Computed values

1. Pt7Cu (Fm-3m): PET-OMAD-S (machine-learned potential) E_form -0.07 eV per atom
2. ScAgMnO4 (Pmc21): PBE+U E_form -2.20 eV per atom
3. ScNbO4 (P-4m2): r2SCAN E_form -3.23 eV per atom
4. LiAg2H6 (P321): PBEsol E_form 0.21 eV per atom
5. ordered BaZr0.5Ti0.5O3 (P4/mmm), initial symmetry Pmm2: SevenNet-l3i5+D3(BJ) (machine-learned potential) E_form -3.24 eV per atom
6. TbNi5Hg (R-3m): PBE E_form -0.24 eV per atom
7. Na4Mg2SeS3 (P1): SevenNet-l3i5 (machine-learned potential) E_form -1.12 eV per atom
8. PtCoOSe (R3m): vdW-DF-C09 E_form -0.33 eV per atom
9. wurtzite GaN (P63mc): r2SCAN+D3(BJ) E_form -0.66 eV per atom [experiment: formation enthalpy -100 kJ/mol]
10. AlB3N3P (P3m1): LDA E_form -1.04 eV per atom
11. ordered ZnS0.5Se0.5 (P3m1): PBE E_form -0.74 eV per atom
12. MgCdZn4O6 (P3m1): MACE-MPA-0 (machine-learned potential) E_form -1.68 eV per atom
13. ordered Hf0.5Ti0.5WSi2 (Pm): PBE (remark: doubtful: it includes the strain energy of another functional's geometry) E_form -0.37 eV per atom
14. GeSSe (P3m1): r2SCAN (remark: doubtful: it includes the strain energy of another functional's geometry) E_form -0.18 eV per atom
15. Si2CGe (R3m): r2SCAN (remark: doubtful: it includes the strain energy of another functional's geometry) E_form 0.38 eV per atom
16. ScGe2SbTe5 (P3m1): MACE-MPA-0 (machine-learned potential) (remark: doubtful: it includes the strain energy of another functional's geometry) E_form -0.42 eV per atom
17. PbBi2ZrO6 (R3): LDA E_form -2.11 eV per atom
18. FePtNi2 (Pmmm): SevenNet-l3i5 (machine-learned potential) E_form -0.10 eV per atom
19. ordered Hf0.6Zr0.4N (Immm): PW91 (remark: doubtful: it includes the strain energy of another functional's geometry) E_form -1.80 eV per atom
20. LuNi5 (P6/mmm): PBEsol E_form -0.32 eV per atom
21. Mg2ZnO3 (C2/m), C2/m order with 44% unlike pairs: MACE-MPA-0 (machine-learned potential) E_form -2.37 eV per atom
22. InAuO (P-42m): PBEsol E_form -0.15 eV per atom
23. WSn2ReS8 (P3m1): PET-OMat-S (machine-learned potential) (remark: doubtful: it includes the strain energy of another functional's geometry) E_form -0.22 eV per atom
24. OsNBr (P-6m2): MACE-MPA-0 (machine-learned potential) (remark: doubtful: it includes the strain energy of another functional's geometry) E_form 0.96 eV per atom
25. BaSnGe2O7 (Imma): PBE (remark: doubtful: it includes the strain energy of another functional's geometry) E_form -1.70 eV per atom
26. ordered ZrCoAs0.5Sb0.5 (R3m): PET-OMat-S (machine-learned potential) E_form -0.80 eV per atom
27. SnMgS2 (P-6m2): rev-vdW-DF2 E_form -0.78 eV per atom
28. ZrSiO4 (Pmc21): PBE+rVV10L (remark: doubtful: it includes the strain energy of another functional's geometry) E_form -2.89 eV per atom [experiment: ZrSiO4 (phase not stated): formation enthalpy -2033 kJ/mol (298 K)]
29. tetragonal PbTiO3 (P4mm): MACE-MPA-0 (machine-learned potential) (remark: doubtful: it relaxed to a cell whose proportions differ from the given one's by over 8%) E_form -2.48 eV per atom [experiment: formation enthalpy -1198.7 kJ/mol (macedonite, 298.15 K)]
30. ZnV2O4 (I41/amd): LDA (remark: doubtful: it includes the strain energy of another functional's geometry) E_form -2.35 eV per atom
31. Cu2MgHfSe4 (P-3m1): revPBE (remark: doubtful: it includes the strain energy of another functional's geometry) E_form -0.54 eV per atom
32. SrHfNi2Sb2 (R3m): SevenNet-0 (machine-learned potential) E_form -0.69 eV per atom